DFT results

| formula | symmetry | system | experiment | functional | remark | volume [Å³ per atom] |
|---|---|---|---|---|---|---|
| AgInTe2 | I-42d | +0.75% uniaxial strain along [110] | unstrained AgInTe2 (I-42d): volume 33.02 Å³/atom (diffraction) | PET-MAD-S 1.6 (machine-learned potential) | - | 34.1 |
| CuNi$_{2}$MnN | P4/mmm, No. 123 | - | - | HSE | not the ground state | 11.3 |
| Ge$_{3}$C | P3m1, No. 156 | - | - | r2SCAN+rVV10 | - | 17.1 |
| Sn$_{3}$Ge$_{2}$ | Imm2, No. 44 | under 2 GPa pressure | - | GGA-PBEsol | - | 28.8 |